DFT results

formula	symmetry	case	measured	theory	formation energy [eV/atom]
NbBO₄	I4₁/amd	-	-	r²SCAN+D4	-2.84
TaZnB4	P6/mmm	-	-	PBE	-0.18
Cu2ZnHfTe4	P-42m	-	-	r²SCAN+D4	-0.33
KSnF₃	Pnma	-	-	r2SCAN	-2.66
MgAgAs-type LuNiSb	-	-	-	r²SCAN+rVV10	-0.97
Sc3Si2	P4/mbm	-	-	r2SCAN	-0.77
Hf₂Bi	C2/m	without spin polarization	-	r²SCAN+rVV10	-0.20
Rb3Au3Sb2	R-3m	-	-	r²SCAN+rVV10	-0.51
PbGe₁₃O₂₈	Cmmm	-	-	r²SCAN+rVV10	-1.81
CaPrMg₄	P4/nmm	-	-	r2SCAN	-0.10
Ge₃WN₆	P3̄1m	without spin polarization	-	r²SCAN+rVV10	-0.18
BaThIr	Cmcm	-	-	r²SCAN+rVV10	-0.54
Ag₃PSe₄	Pmn2₁	-	-	r2SCAN	-0.16
LaBiO₂Cl₂	P2₁/m	-	-	r2SCAN	-2.48
ZnNiSb₂F₁₆	P2₁/c	-	-	r²SCAN+rVV10	-2.29
NaAgBr2	R-3m	-	-	r²SCAN+rVV10	-1.10
Th₃Ir	Pm3̄m	-	-	PBE	0.01
KBaI₃	R3̄	-	-	r²SCAN+rVV10	-1.86
CdGeO₃ ilmenite	R3̄	-	-	HSE06	-1.48
Tl₃GaS₃	Cmc2₁	-	-	optB86b-vdW	-0.52
BiTeCl	P6₃mc	-	formation enthalpy = -165.2 kJ/mol (298 K, from decomposition vapour pressure data)	rev-vdW-DF2	-0.65
ScCo₄B₄	I4₁/acd	-	-	r2SCAN	-0.43
LaZn₃P₃	P6₃/mmc	-	-	r²SCAN+rVV10	-0.74
In(OH)₂F	Cc	-	-	r2SCAN	-1.71
SrBi₂O₆	P3̄1m	-	-	r2SCAN	-1.49
Ca2ScNbO6	R3	-	-	r2SCAN	-3.41
Ba₂LaN₂	R3̄m	-	-	rev-vdW-DF2	-0.92
Er₂TeS₂	Immm	-	-	r²SCAN+rVV10	-2.15
ScSeBr	Pmmn	-	-	rev-vdW-DF2	-1.76
La3SnC	Pm-3m	-	-	r2SCAN	-0.62
BaP	Fm3̄m	-	-	r²SCAN+rVV10	-0.80
Pb2MgTeO6	R-3	-	-	r2SCAN	-1.62